r²SCAN gives ordered Hf2In0.5Al0.5 (P-6m2) a ρab (phonon-limited, 300 K) of 85.00 micro-ohm cm, a phonon-limited resistivity along the c axis at room temperature of 37.56 micro-ohm cm, a λ of 0.662 and an electron mean free path λ (300 K) of 2.377 nm.
r²SCAN predicts that HfPd5Zn (P4/mmm) has a ρab (phonon-limited, 300 K) of 9.509 micro-ohm cm, a phonon-limited resistivity along the c axis at room temperature of 10.94 micro-ohm cm, a λ of 0.170 and an electron mean free path λ (300 K) of 17.07 nm.
r²SCAN gives RhTaZn2 (P4mm) a ρab (phonon-limited, 300 K) of 61.82 micro-ohm cm, a phonon-limited resistivity along the c axis at room temperature of 30.12 micro-ohm cm, a λ of 0.615 and an electron mean free path λ (300 K) of 13.41 nm.
r²SCAN predicts that AlCu2Ni (I4/mmm) has a ρab (phonon-limited, 300 K) of 6.218 micro-ohm cm, a phonon-limited resistivity along the c axis at room temperature of 6.606 micro-ohm cm, a λ of 0.276 and an electron mean free path λ (300 K) of 12.57 nm.
r²SCAN predicts that Ca2GePd3 (R-3m) has a ρab (phonon-limited, 300 K) of 17.53 micro-ohm cm, a phonon-limited resistivity along the c axis at room temperature of 8.694 micro-ohm cm, a λ of 0.192 and an electron mean free path λ (300 K) of 16.81 nm.
PBEsol gives HfLi (P4/nmm) a ρab (phonon-limited, 300 K) of 28.88 micro-ohm cm, a phonon-limited resistivity along the c axis at room temperature of 33.59 micro-ohm cm, a λ of 0.329 and an electron mean free path λ (300 K) of 6.273 nm.
r²SCAN predicts that Ti2MoAu (P4/mmm) has a ρab (phonon-limited, 300 K) of 29.79 micro-ohm cm, a phonon-limited resistivity along the c axis at room temperature of 29.80 micro-ohm cm, a λ of 0.564 and an electron mean free path λ (300 K) of 4.081 nm.
PBEsol gives Ru2Pt (I4/mmm) a ρab (phonon-limited, 300 K) of 6.454 micro-ohm cm, a phonon-limited resistivity along the c axis at room temperature of 12.63 micro-ohm cm, a λ of 0.396 and an electron mean free path λ (300 K) of 7.753 nm.
PBEsol predicts that AgAl3Si2Zr3 (P-62m) (remark: doubtful) has a ρab (phonon-limited, 300 K) of 263.1 micro-ohm cm, a phonon-limited resistivity along the c axis at room temperature of 230.2 micro-ohm cm, a λ of 1.202 and an electron mean free path λ (300 K) of 1.789 nm.
r²SCAN predicts that CuIr2Pt (P4/mmm) has a ρab (phonon-limited, 300 K) of 8.177 micro-ohm cm, a phonon-limited resistivity along the c axis at room temperature of 10.30 micro-ohm cm, a λ of 0.356 and an electron mean free path λ (300 K) of 7.374 nm.
r²SCAN gives SiTaZr (P-62m) (cell parameters taken from ZrMoSi) (remark: doubtful) a ρab (phonon-limited, 300 K) of 580.6 micro-ohm cm, a phonon-limited resistivity along the c axis at room temperature of 284.6 micro-ohm cm, a λ of 3.140 and an electron mean free path λ (300 K) of 0.748 nm.
r²SCAN gives Al5W (P6_322) a ρab (phonon-limited, 300 K) of 9.832 micro-ohm cm, a phonon-limited resistivity along the c axis at room temperature of 13.97 micro-ohm cm, a λ of 0.169 and an electron mean free path λ (300 K) of 23.48 nm.
PBEsol gives AsInPt5 (P4/mmm) a ρab (phonon-limited, 300 K) of 17.99 micro-ohm cm, a phonon-limited resistivity along the c axis at room temperature of 11.28 micro-ohm cm, a λ of 0.103 and an electron mean free path λ (300 K) of 32.72 nm.
r²SCAN gives Mo2N4TaW (P-3m1) (under 3 GPa) a ρab (phonon-limited, 300 K) of 12.17 micro-ohm cm, a phonon-limited resistivity along the c axis at room temperature of 64.21 micro-ohm cm, a λ of 0.709 and an electron mean free path λ (300 K) of 5.513 nm.
r²SCAN predicts that TaAu3Al2 (P4/mmm) has a ρab (phonon-limited, 300 K) of 17.28 micro-ohm cm, a phonon-limited resistivity along the c axis at room temperature of 23.15 micro-ohm cm and an electron mean free path λ (300 K) of 7.551 nm.
r²SCAN predicts that Ga5LaRu (P4/mmm) has a ρab (phonon-limited, 300 K) of 27.58 micro-ohm cm, a phonon-limited resistivity along the c axis at room temperature of 31.34 micro-ohm cm, a λ of 0.549 and an electron mean free path λ (300 K) of 5.828 nm.
r²SCAN gives ordered Ti1.5Zr0.5CAs (P3m1) a ρab (phonon-limited, 300 K) of 55.36 micro-ohm cm, a phonon-limited resistivity along the c axis at room temperature of 69.78 micro-ohm cm, a λ of 0.825 and an electron mean free path λ (300 K) of 2.395 nm.
Experiment gives TiN (face-centred cubic, Fm-3m) a resistivity of 25 μΩ cm (298 K). Experiment gives TiN (fcc, Fm-3m) a resistivity of 21.7 μΩ cm (293 K). PBEsol predicts that titanium mononitride (TiN) (R3m) (remark: doubtful) has a ρab (phonon-limited, 300 K) of 32.11 micro-ohm cm, a phonon-limited resistivity along the c axis at room temperature of 55.22 micro-ohm cm, a λ of 0.174 and an electron mean free path λ (300 K) of 11.01 nm.
r²SCAN gives Al2C2NbZr3 (P3m1) a ρab (phonon-limited, 300 K) of 32.41 micro-ohm cm, a phonon-limited resistivity along the c axis at room temperature of 58.98 micro-ohm cm, a λ of 0.375 and an electron mean free path λ (300 K) of 6.243 nm.
PBEsol predicts that Al3PtSi2Zr3 (P-62m) (remark: doubtful) has a ρab (phonon-limited, 300 K) of 164.1 micro-ohm cm, a phonon-limited resistivity along the c axis at room temperature of 274.5 micro-ohm cm, a λ of 1.640 and an electron mean free path λ (300 K) of 1.280 nm.
Experiment gives unstrained Rh (Fm-3m) a resistivity of 4.5 μΩ cm (293 K, wrought metal) and an electron–phonon coupling constant of 0.27 (empirical, from tunnelling, Tc and specific heat). Experiment gives unstrained Rh (fcc, Fm-3m) a resistivity of 4.33 μΩ cm (273.15 K, ideal resistivity, impurity part subtracted). r²SCAN predicts that metallic rhodium (Rh) (P6_3/mmc) (under biaxial strain of +1% in the (0001) plane) has a ρab (phonon-limited, 300 K) of 9.210 micro-ohm cm, a phonon-limited resistivity along the c axis at room temperature of 8.395 micro-ohm cm, a λ of 0.481 and an electron mean free path λ (300 K) of 5.158 nm.
r²SCAN gives HfNi2P2 (P-3m1) a ρab (phonon-limited, 300 K) of 22.51 micro-ohm cm, a phonon-limited resistivity along the c axis at room temperature of 20.85 micro-ohm cm, a λ of 0.559 and an electron mean free path λ (300 K) of 4.318 nm.
r²SCAN predicts that Ir3NiSc4 (I4/mmm) has a ρab (phonon-limited, 300 K) of 13.94 micro-ohm cm, a phonon-limited resistivity along the c axis at room temperature of 4.939 micro-ohm cm, a λ of 0.139 and an electron mean free path λ (300 K) of 18.53 nm.
r²SCAN predicts that AgPd2Zn (P4/mmm) has a ρab (phonon-limited, 300 K) of 2.717 micro-ohm cm, a phonon-limited resistivity along the c axis at room temperature of 2.893 micro-ohm cm, a λ of 0.112 and an electron mean free path λ (300 K) of 46.59 nm.
r²SCAN predicts that AuZnZr (P6_3/mmc) has a ρab (phonon-limited, 300 K) of 48.14 micro-ohm cm, a phonon-limited resistivity along the c axis at room temperature of 13.98 micro-ohm cm, a λ of 0.570 and an electron mean free path λ (300 K) of 4.690 nm.
r²SCAN predicts that In3Se (R-3m) has a ρab (phonon-limited, 300 K) of 28.75 micro-ohm cm, a phonon-limited resistivity along the c axis at room temperature of 30.96 micro-ohm cm, a λ of 0.819 and an electron mean free path λ (300 K) of 5.714 nm.
r²SCAN predicts that IrMo6Pt (P4/mmm) has a ρab (phonon-limited, 300 K) of 19.91 micro-ohm cm, a phonon-limited resistivity along the c axis at room temperature of 24.11 micro-ohm cm, a λ of 1.165 and an electron mean free path λ (300 K) of 3.160 nm.
Experimentally, HfSi2 (orthorhombic, Cmcm) has a resistivity of 60 μΩ cm (298 K). PBEsol predicts that hafnium disilicide (HfSi2) (P6_422) has a ρab (phonon-limited, 300 K) of 14.80 micro-ohm cm, a phonon-limited resistivity along the c axis at room temperature of 19.75 micro-ohm cm, a λ of 0.400 and an electron mean free path λ (300 K) of 8.494 nm.
PBEsol gives ScAl2 (P63/mmc) a ρab (phonon-limited, 300 K) of 19.86 micro-ohm cm, a phonon-limited resistivity along the c axis at room temperature of 17.04 micro-ohm cm, a λ of 0.248 and an electron mean free path λ (300 K) of 8.189 nm.
In the lab, unstrained ReO3 (Pm-3m) shows a resistivity of 9.2 μΩ cm (295 K). PBEsol gives cubic ReO3 (Pm-3m) (+1.5% uniaxial strain along [111], other dimensions held) a ρab (phonon-limited, 300 K) of 5.617 micro-ohm cm, a phonon-limited resistivity along the c axis at room temperature of 5.427 micro-ohm cm, a λ of 0.208 and an electron mean free path λ (300 K) of 24.86 nm.
r²SCAN gives IrPd (P4/mmm) a ρab (phonon-limited, 300 K) of 8.920 micro-ohm cm, a phonon-limited resistivity along the c axis at room temperature of 8.677 micro-ohm cm, a λ of 0.453 and an electron mean free path λ (300 K) of 6.337 nm.
r²SCAN gives CSnSr (P4/nmm) (cell parameters taken from SrSnN) a ρab (phonon-limited, 300 K) of 31.77 micro-ohm cm, a phonon-limited resistivity along the c axis at room temperature of 33.75 micro-ohm cm, a λ of 0.184 and an electron mean free path λ (300 K) of 10.94 nm.